Calculated properties

titanium disulfide [P-3m1, trigonal] (+1.5% biaxial strain in the (0001) plane) was studied in PBE+D3(BJ) (remark: without LO-TO splitting), where its highest phonon wavenumber at q = 0 (without LO–TO splitting) equals 369 cm-1. Within r²SCAN, W₃MoGe₂Si₆ [C2/m, monoclinic] (-1% biaxial strain in the (100) plane) is found to have a near-Fermi-level density of states (DOS, window half-width ≈ 0.4 eV) of 0.118 states/eV per atom, an elastic strain energy of 4.718 meV atom⁻¹ and an average of the two in-plane principal stresses (tension taken as positive) of -5.469 GPa. Within PBE0, BST50 [Fm-3m, cubic] (+1.5% biaxial strain in the (001) plane) is found to have a calculated minimum vertical band gap of 3.853 eV. Experimentally, BaSrTi2O6 (alloy, Pm-3m) has a smallest direct gap of 3.96 eV (film, optical transmittance). Within PBE+U, FeCo₂Nb₂O₈ [C2/c, monoclinic] is found to have an enthalpy of formation of -2.3 eV atom⁻¹. Sr₂PbTiO₆ [P4/mmm, tetragonal] was studied in AM05 (remark: doubtful), where its relative permittivity εr (electronic contribution, averaged over directions) equals 5.845 and its direction-averaged n(0) equals 2.417. Within Stillinger-Weber (force field), HgZnSeTe [R3m, rhombohedral] is found to have a mean atomic volume of 28 A^3/atom. Within PBEsol, chalcopyrite AgGaSe2 [I-42d] (-0.8% uniaxial strain along [100]) is found to have a lattice constant c of 11.19 Å, a crystallographic density Dx of 5.703 g/cm^3, a mean nearest-neighbour distance of 2.476 Å, a shortest Ga–neighbor distance in the first coordination shell of 2.435 Å, a longest Ga–X distance (X = first-shell neighbor) of 2.437 Å and a mean lateral strain ε_lat of 0.329 %. Measurements on unstrained AgGaSe2 (I-42d) find a density of 5.71 g/cm³ (single crystal). Measurements on unstrained AgGaSe2 (chalcopyrite, I-42d) find a = 5.985, c = 10.9 Å (298 K). MgNiGeO₄ [Imma, orthorhombic] was studied in PBE+U, where its net magnetic moment μ equals 0.0 Bohr magnetons per atom. NbMo₂ [P-3m1, trigonal] was studied in PBEsol (remark: without LO-TO splitting), where its highest phonon wavenumber at q = 0 (without LO–TO splitting) equals 240 cm-1. Within HSE06@PBE, AgAlW₂O₈ [P2/c, monoclinic] is found to have a calculated VBM–CBM gap of 4.1 eV. Co₂PdNi [P-6m2, hexagonal] was studied in EAM (force field), where its lowest ω_opt(Γ) (< 0 if imaginary) equals 79.46 cm-1. Within LAK, SrSbP [P4/nmm, tetragonal] (+2.4% biaxial strain in the (001) plane) is found to have an elastic strain energy of 11.30 meV atom⁻¹ and an average of the two in-plane principal stresses (tension taken as positive) of 2.446 GPa.